K2NiF4-type dibarium stannate by PET-OMAD-S (machine-learned potential) → cell volume per atom 16.3 Å³ per atom [expt.: volume = 16.17 Å³/atom (diffraction)]
ZrS2I2 (P-1), (001) in-plane biaxial strain of +1% by HSE06+D3 → cell volume per atom 32.2 Å³ per atom
SrPdMnGe2 (I-4m2) by MACE-MPA-0 (machine-learned potential) → frequency of the lowest Γ-point optical mode (negative values denote imaginary frequencies) 74.75 1/cm
MnPd5Si (P4/mmm), (001) in-plane biaxial strain of +3.6% by MACE-MPA-0 (machine-learned potential) → cell volume per atom 15.9 Å³ per atom
PbSiP2 (P3m1), (0001) in-plane biaxial strain of -3% by LDA → theoretical bandgap 0.00 eV
ZrSc5Ru8In2 (P2/m) by HSE06 → theoretical bandgap 0.00 eV
Co2AuSn (P4/mmm) by PBEsol+DMFT → largest long-lived d-shell local moment in the paramagnetic state 0.559 Bohr magnetons, instantaneous d-shell moment (maximum over sites) 1.480 Bohr magnetons, mass enhancement m*/m 2.020
VRh (P4/mmm) by PBEsol+DMFT → largest long-lived d-shell local moment in the paramagnetic state 0.371 Bohr magnetons, instantaneous d-shell moment (maximum over sites) 1.912 Bohr magnetons, mass enhancement m*/m 1.353